Computed values

GaAl3B2P6 in Cm, -4.5% biaxial strain in the (100) plane, other dimensions held by HSE06@PBE → calculated E_g 1.30 eV
SnSi6C7 in R3m, #160, uniaxial strain ε = -1.5% along [1-100] by PBE+D3 → calculated E_g 0.50 eV
ZrHf3O8 in Cmmm by B3LYP → calculated E_g 5.67 eV
NaMgSb in P4/nmm, #129, ε_biax = -3.6% in the (001) plane by PBE0@PBE → calculated E_g 2.09 eV
In2GaSeS3 in P3m1, +4.5% uniaxial strain along [11-20], other dimensions held by rev-vdW-DF2 → calculated E_g 0.00 eV
HfPtSe4 in P2/m, #10, ε_biax = +1% in the (100) plane by rVV10 (remark: doubtful: the gap is so narrow that the bands may be crossed or inverted) → calculated E_g 0.07 eV
Mg2InVO6 in Cc, #9, ε_biax = +2% in the (001) plane by DFT (PBE) → calculated E_g 1.98 eV
stishovite (SiO2) by DFT (PBEsol) → calculated E_g 5.32 eV; vs measured: optical gap = 8.75 eV (single crystal, 290 K, optical absorption threshold)
Al2PCl2Br in P2/m, #10, shear strain of +1.5% between the [001] and [010] directions by DFT (LDA) (remark: doubtful: the cell may not be fully relaxed) → calculated E_g 1.77 eV
Hg4As2S in P4/mmm, #123 by DFT (PBE) → calculated E_g 0.00 eV
double perovskite Ba2MnMoO6 in Fm-3m by WC → calculated E_g 0.00 eV
spinel NiCr2O4 in Fd-3m, #227, ε_biax = +3% in the (001) plane by optB88-vdW → calculated E_g 0.00 eV; vs measured: unstrained NiCr2O4 (spinel, Fd-3m): optical gap = 1.8 eV (ceramic, 298 K, UV-Vis absorption)
CaCdAsI in Pmm2, #25 by HSE06@PBE → calculated E_g 1.72 eV
MnZn in Pm-3m, #221, ε_biax = +1% in the (110) plane by DFT (PBEsol) → calculated E_g 0.00 eV
NbReS2Te2 in Pmn21, #31 by rev-vdW-DF2 → calculated E_g 0.00 eV
ordered In0.25Ga0.75Sb in Amm2, #38, under 4 GPa pressure by DFT (r2SCAN) → calculated E_g 0.33 eV; vs measured: In0.25Ga0.75Sb (alloy, F-43m) at ambient pressure: band gap = 0.5 eV (polycrystal, 300 K, electrical and optical)
ordered BeSn0.5Si0.5N2 in I-42m, #121 by DFT (r2SCAN) → calculated E_g 3.52 eV
KCaPbNbO6 in F-43m, #216 by PBE0@PBE → calculated E_g 4.25 eV
Ta2O5 in Pmm2, #25, uniaxial strain ε = +3% along [010] by DFT (PBEsol) → calculated E_g 1.88 eV; vs measured: unstrained Ta2O5 (Amm2): band gap = 4.0 eV (powder, diffuse reflectance)
MgCdZnS3 in P3m1 by GW (G₀W₀@PBE) → calculated E_g 2.83 eV
AgI in Fm-3m, #225, ε_biax = +1.6% in the (001) plane by revPBE → calculated E_g 0.46 eV; vs measured: unstrained AgI (wurtzite, P63mc): band gap = 2.8 eV (300 K)
AlP in P63/mmc, #194 by rev-vdW-DF2 → calculated E_g 0.63 eV; vs measured: AlP (F-43m): band gap = 2.5 eV (300 K)
Mg7Al in P-6m2, #187 by DFT (PBE) → calculated E_g 0.00 eV
Nb2O5 in P2/m, -2% uniaxial strain along [010] by HSE06@PBE → calculated E_g 3.80 eV; vs measured: unstrained Nb2O5 (monoclinic, P2/m): band gap = 3.1 eV (powder, diffuse reflectance spectroscopy)
ZrPtSi in F-43m, on the lattice of TiPtSi by DFT (PBE) → calculated E_g 1.54 eV
AgNO3 in R3c, #161, uniaxial strain ε = +2% along [0001] by revTPSS → calculated E_g 1.69 eV
rock-salt LiBr by hybrid DFT (HSE06) → calculated E_g 6.35 eV; vs measured: band gap = 7.6 eV (NaCl structure)
Re2SeMoO12 in P4mm by DFT (PBEsol) → calculated E_g 0.00 eV
KBa2Bi3O9 in P-3m1, #164 by DFT (PBEsol) → calculated E_g 0.00 eV
TiWTe8 in P422, #89, +2.4% biaxial strain parallel to (001), zero out-of-plane strain by r²SCANh → calculated E_g 0.00 eV
Li12Au4SO11 in Amm2, #38, uniaxial strain ε = +0.75% along [010] by DFT (PBEsol) → calculated E_g 1.44 eV
KScSn2O6 in Amm2, #38 by DFT (r2SCAN) → calculated E_g 1.51 eV